First-principles data

| compound | case | theory | atomic volume [Å3/atom] | experimental value |
|---|---|---|---|---|
| boron oxide-I | ε_[0001] = +1.5%, uniaxial | GGA-PBEsol | 9.2 | unstrained B2O3 (P3121): volume = 9.05 Å³/atom (diffraction) |